Mg2Co3O5 (space group Imm2) | MACE-MPA-0 (machine-learned potential) (remark: without LO-TO splitting) | highest phonon wavenumber at q = 0 (without LO–TO splitting) 545 cm⁻¹
Ge4N4OS (space group Cm), uniaxial strain ∥ [010]: -1% | SevenNet-0 (machine-learned potential) | V/N 14.9 A^3/atom
SiO2 (space group Pna2_1) | MACE-MPA-0 (machine-learned potential) | V/N 15.7 A^3/atom [measured: SiO2 (P3221): volume = 12.55 Å³/atom (diffraction)]
MoNbN (space group P3m1) | GGA-PBEsol | V/N 12.7 A^3/atom
CoPt (space group Pm-3m), at 4 GPa | GGA-PBEsol | N(E) within ~0.2 eV of EF 1.646 states/eV per atom | average Fermi velocity 2.360 10⁵ m/s | spin polarisation of the electronic states near the Fermi level -85.74 % | maximum spin magnetic moment on a single atom 1.960 μ_B | enthalpy with the P-6m2 phase taken as zero 141.2 meV atom⁻¹ [measured: CoPt (CuAuI type, P4/mmm) at ambient pressure: ordered moment = 1.6 μB (for Co, atomically ordered)]
α-Na2MoO4 | GGA-PBEsol | εs 6.4 [measured: static permittivity = 4.1 (ceramic, microwave, 13.394 GHz)]
VMnNiSi (space group I-4m2), at 16 GPa | GGA-PBE (remark: doubtful) | N(E) within ~0.4 eV of EF 1.124 states/eV per atom | maximum spin magnetic moment on a single atom 0.002 μ_B | spin polarisation of the electronic states near the Fermi level 11.49 %
ZnPb3O4 (space group P4mm) | LDA | computed Eg (direct) 1.729 eV